DFT results

With r2SCAN+rVV10, we obtain for double perovskite Cs2BiCuCl6 a magnetization M of 0.00 Bohr magnetons per atom.

With DFT-r2SCAN, we obtain for spinel ZnCr2S4 a magnetization M of 0.86 Bohr magnetons per atom. In experiments on it, the saturation moment per atom is 0.8571 μB (single crystal, in a saturating field, 1.5 K, pulsed-field magnetisation).

Calculations on In7Te10 (R32) with r2SCAN+rVV10 yield a magnetization M of 0.00 Bohr magnetons per atom.

With DFT-r2SCAN, we obtain for PrCo2Ge2 (I4/mmm) (remark: 4f moments left out) a magnetization M of 0.00 Bohr magnetons per atom.

Calculations on Nb5Si3 (I4/mcm) with r2SCAN+rVV10 yield a magnetization M of 0.00 Bohr magnetons per atom.

Calculations on Cr3Ni (Cmmm) with DFT-r2SCAN yield a magnetization M of 0.00 Bohr magnetons per atom.

With DFT-HSE06, we obtain for rocksalt MgS (Fm-3m) a magnetization M of 0.00 Bohr magnetons per atom.

Calculations on Ag2MgSiO4 (I-4) with DFT-HSE06 yield a magnetization M of 0.00 Bohr magnetons per atom.

Calculations on Ti4CrC5 (R-3m) with revTPSS yield a magnetization M of 0.00 Bohr magnetons per atom.

Calculations on Y3O4Br (Cmcm) with DFT-HSE06 yield a magnetization M of 0.00 Bohr magnetons per atom.

Calculations on Sr2La2O5 (C2/c) with DFT-r2SCAN yield a magnetization M of 0.00 Bohr magnetons per atom.

With BEEF-vdW, we obtain for TaW (Fd-3m) a magnetization M of 0.00 Bohr magnetons per atom.

Calculations on Co4Ir3 (Immm) with DFT-r2SCAN yield a magnetization M of 0.00 Bohr magnetons per atom.

Calculations on AgMgInSe3 (C222_1) with DFT-HSE06 yield a magnetization M of 0.00 Bohr magnetons per atom.

Calculations on Ba2CuO2I (P2_1/m) with r2SCAN+rVV10 yield a magnetization M of 0.00 Bohr magnetons per atom.

With r2SCAN+rVV10, we obtain for MgV2Ru3 (P-3m1) a magnetization M of 0.00 Bohr magnetons per atom.

With DFT-r2SCAN, we obtain for CaZn7Sn8As16 (I-4) a magnetization M of 0.00 Bohr magnetons per atom.

With DFT-r2SCAN, we obtain for AsSeS (C2/m) a magnetization M of 0.00 Bohr magnetons per atom.

With DFT-PBEsol, we obtain for Sr2ThO4 (Pbam) a magnetization M of 0.00 Bohr magnetons per atom.

Calculations on Tb4GaS3 (Pm-3m) with DFT-r2SCAN (remark: 4f moments left out) yield a magnetization M of 0.00 Bohr magnetons per atom.

With DFT-r2SCAN, we obtain for W3O8 (Pbam) a magnetization M of 0.00 Bohr magnetons per atom.

Calculations on GeSbTe3 (R-3) with r2SCAN+rVV10 yield a magnetization M of 0.00 Bohr magnetons per atom.

Calculations on Nb2CCl2 MXene (P-3m1) with DFT-r2SCAN yield a magnetization M of 0.00 Bohr magnetons per atom.

With r2SCAN+rVV10, we obtain for CrTa2S6 (P-31m) a magnetization M of 0.22 Bohr magnetons per atom.

With r2SCAN+U, we obtain for Fe7Ga(PO4)8 (P1) (remark: the magnetic order is undecided) a magnetization M of 0.10 Bohr magnetons per atom.

With DFT-r2SCAN, we obtain for CaNi2Al3 (P6/mmm) a magnetization M of 0.00 Bohr magnetons per atom.

With DFT-r2SCAN, we obtain for KCu3S2 (C2/m) a magnetization M of 0.00 Bohr magnetons per atom.

Calculations on Hf4N (Pmna) with DFT-r2SCAN yield a magnetization M of 0.00 Bohr magnetons per atom.

Calculations on Ga4SnSb2Te (P-42m) with HSE06+D3 yield a magnetization M of 0.00 Bohr magnetons per atom.

With DFT-r2SCAN, we obtain for Y4GaN3 (P6_3/mmc) a magnetization M of 0.00 Bohr magnetons per atom.

With DFT-r2SCAN, we obtain for Ti2Sn3 (Cmce) a magnetization M of 0.00 Bohr magnetons per atom.

With DFT-r2SCAN, we obtain for Bi3InO6 (R-3) a magnetization M of 0.00 Bohr magnetons per atom.